Measurements on AgGaS2 (I-42d) find a band gap of 2.55 eV (chalcopyrite). At the r2SCAN level, chalcopyrite AgGaS2 (I-42d) shows a theoretical smallest direct gap of 1.568 eV.
When bulk BaS (NaCl type, Fm-3m) is measured, the smallest direct gap is 3.94 eV (single crystal, 2 K, direct gap at X point). At the PBEsol level, the (110) surface of rock-salt BaS (Fm-3m) (11.2 Å film) shows a theoretical smallest direct gap of 1.527 eV.
At the PBE0 level, löllingite (FeAs2) shows a theoretical smallest direct gap of 2.427 eV.
At the PBE+D3 level, Cd2 Hg1 S2 Se1 (11-20) (P3m1) (4.2 Å thick) shows a theoretical smallest direct gap of 1.750 eV.
At the r2SCAN level, ordered Ge0.5Si0.5O2 (100) (P-42_1m) (4.4 Å thick) shows a theoretical smallest direct gap of 4.464 eV.
At the HSE06@PBE level, Mg1 S2 Se1 Zn2 (11-20) (P3m1) (5.9 Å thick) shows a theoretical smallest direct gap of 3.490 eV.
In experiments on BP (F-43m), the smallest direct gap is 4.25 eV (film, photo- and electroreflectance). According to PBE, wurtzite BP (10-10) (13.8 Å thick) has a theoretical smallest direct gap of 1.460 eV.
At the HSE06@PBE level, Ge3 Si2 Sn1 (100) (Pmn2_1) (H-passivated thin film, t = 6.2 Å) shows a theoretical smallest direct gap of 2.159 eV.